Simulation summary

La2MgTiO6 (space group P21/c), on the r2SCAN structure by G0W0 from r2SCAN → calculated E_g (direct) 5.22 eV
CoAsS (space group P213) by GW (G0W0 from r2SCAN) → calculated E_g (direct) 1.59 eV, quasiparticle weight at the valence band maximum 0.75, calculated band gap including spin-orbit coupling 1.34 eV, calculated direct gap E_g,dir with spin-orbit coupling included 1.58 eV [experiment: CoAsS (cobaltite, Pca21): band gap = 0.75 eV (298 K)]
CsLaFeS3 (space group P21/m) by hybrid DFT (HSE06) → calculated E_g (direct) 2.37 eV
Ce2(CN2)3 (space group C2/m) by DFT (r2SCAN) → calculated E_g (direct) 0.81 eV
Cu2CdSiSeS3 (space group Cm) by GW (G0W0 from r2SCAN) → calculated E_g (direct) 2.11 eV, calculated band gap including spin-orbit coupling 2.10 eV, calculated direct gap E_g,dir with spin-orbit coupling included 2.10 eV
(AsxSb1−x)2Te3 (x = 0.6335) (space group R-3m), chemically disordered alloy by hybrid DFT (HSE06) → calculated E_g (direct) 0.62 eV, calculated bandgap bowing coefficient b 0.21 eV
C13H9N4S3 (space group P-1) by hybrid DFT (HSE06) → calculated E_g (direct) 1.10 eV
CaLaMgTaO6 (space group Pc) by GW (G0W0 from r2SCAN) → calculated E_g (direct) 6.52 eV, calculated band gap including spin-orbit coupling 6.44 eV, calculated direct gap E_g,dir with spin-orbit coupling included 6.47 eV
Ag4SeF2 (space group Fdd2) by GW (G0W0 from HSE06) → calculated E_g (direct) 0.91 eV, quasiparticle weight at the valence band maximum 0.75, spectral weight of the quasiparticle peak at the CBM 0.77
CdZnO2 (space group Pmn21) by GW (G0W0 from r2SCAN) → calculated E_g (direct) 1.56 eV, calculated band gap including spin-orbit coupling 1.54 eV, calculated direct gap E_g,dir with spin-orbit coupling included 1.54 eV
CaBi(BO3)2 (space group R-3) by hybrid DFT (HSE06) → calculated E_g (direct) 1.28 eV, calculated band gap including spin-orbit coupling 0.98 eV
LaO(O2) (space group Cmcm) by hybrid DFT (HSE06) → calculated E_g (direct) 1.95 eV
Cu2ZnSnS4 (space group I-4), on the r2SCAN structure by G0W0 from r2SCAN → calculated E_g (direct) 1.18 eV
LiMgPdSn-type TiFeCoAl by GW (G0W0 from r2SCAN) → calculated E_g (direct) 0.40 eV, quasiparticle weight at the valence band maximum 0.70, spectral weight of the quasiparticle peak at the CBM 0.65
Na3Co2PdO6 (space group C2) by hybrid DFT (HSE06) → calculated E_g (direct) 2.52 eV
K2CuNbS4 (space group Fddd), on the r2SCAN+rVV10 structure by G0W0 from PBE → calculated E_g (direct) 3.64 eV
BaCuTeF (space group P4/nmm), on the r2SCAN structure by G0W0 from r2SCAN, plus r2SCAN's shift by spin-orbit coupling → calculated E_g (direct) 2.06 eV [experiment: band gap = 2.3 eV]
PbSnTe2 (space group P4/mmm) by GW (G0W0 from HSE06) → calculated E_g (direct) 0.38 eV
Ru2Ge3 (space group P-4c2) by GW (G0W0 from r2SCAN) → calculated E_g (direct) 0.61 eV, calculated band gap including spin-orbit coupling 0.62 eV, calculated direct gap E_g,dir with spin-orbit coupling included 0.62 eV [experiment: band gap = 0.34 eV (tetragonal (high-temperature), high-temperature phase, from resistivity, resistivity vs temperature), band gap = 0.34 eV (high-temperature, thermal gap)]
Cu2MgSiTe3S (space group Cm) by GW (G0W0 from r2SCAN) → calculated E_g (direct) 1.90 eV, calculated band gap including spin-orbit coupling 1.82 eV, calculated direct gap E_g,dir with spin-orbit coupling included 1.82 eV
ZnO (space group P63mc) by GW (G0W0 from r2SCAN) → calculated E_g (direct) 2.99 eV, calculated band gap including spin-orbit coupling 2.97 eV, calculated direct gap E_g,dir with spin-orbit coupling included 2.97 eV [experiment: ZnO (phase not stated): band gap = 3.2 eV (near room temperature); ZnO (wurtzite, P63mc): band gap = 3.2 eV]
Cu2SiTe2Se (space group Cmc21) by GW (G0W0 from r2SCAN) → calculated E_g (direct) 1.21 eV, calculated band gap including spin-orbit coupling 1.00 eV, calculated direct gap E_g,dir with spin-orbit coupling included 1.10 eV
layered perovskite Sr2TiO4, on the r2SCAN structure by G0W0 from PBE → calculated E_g (direct) 4.08 eV
BaAg2S2 (space group P-3m1) by GW (G0W0 from r2SCAN) → calculated E_g (direct) 2.20 eV, calculated band gap including spin-orbit coupling 2.19 eV, calculated direct gap E_g,dir with spin-orbit coupling included 2.19 eV